Q: What does r2SCAN+rVV10 give for Bi3Ba5 (#193)?
A: The modulus of elasticity in shear is 16 GPa and the Young's modulus of elasticity is 40 GPa.

Q: What does GGA-PBEsol give for GaMgLa (#189)?
A: The modulus of elasticity in shear is 35 GPa and the Young's modulus of elasticity is 87 GPa.

Q: What does G0W0 with spin-orbit coupling give for cubic perovskite strontium metasilicate?
A: The computed energy band gap is 5.87 eV.

Task: estimate the HSE06+D3 result for InMgBr3 (#62).
Answer: E_f -1.28 eV atom⁻¹

Q: What does HSE give for SrP2 (P21/c)?
A: The computed min. direct gap is 1.71 eV.
Experiment gives it a smallest direct gap of 1.5 eV (UV-vis spectroscopy).

Q: What does HSE give for hexaboron monoxide (B6O) (#166) (temperature: 300, grain: 1)?
A: The highest principal lattice thermal conductivity at 300 K from the Peierls–Boltzmann equation with the HSE06 hybrid functional is 296.56 W m⁻¹ K⁻¹, the HSE06-BTE average κ_lat at 300 K with no isotope scattering is 312.06 W m⁻¹ K⁻¹, the HSE06-BTE ratio of four-phonon to total scattering for heat-conducting modes at T = 300 K is 0.9 %, the phonon mean free path at which the normalized cumulative κL reaches 0.5 (BTE with HSE06, T = 300 K) is 834.7 nm, the lattice contribution to the a-axis thermal conductivity at 300 K (HSE06 + BTE) is 296.56 W m⁻¹ K⁻¹ and the lattice thermal conductivity along the b axis at 300 K from the Boltzmann transport equation with HSE06 is 296.56 W m⁻¹ K⁻¹.

Q: What does GGA-PBEsol give for the (021) face of ZrSi2-type hafnium disilicide?
A: The surface energy is 1.61 J/m².

Task: estimate the perturbation theory (r2SCAN) result for zirconium(II) iodide (ZrI2) (#160).
Answer: ion-clamped dielectric constant passed to AMSET 11.4